DFT (LDA) run on D022 VPt3 (I4/mmm) finished: ΔH_f = -0.47 eV atom⁻¹ [lab value: formation enthalpy -110 kJ/mol (direct synthesis calorimetry at 1473 K)]
vdW-DF3-opt2 run on wurtzite ZnO finished: calculated direct gap E_g^dir = 0.76 eV [lab value: band gap 3.3 eV (hexagonal)]
HSE06, corrected for spin-orbit coupling run on half-Heusler HfPtSn finished: calculated direct gap E_g^dir = 2.50 eV
MS2 run on monoclinic CrS finished: calculated direct gap E_g^dir = 0.52 eV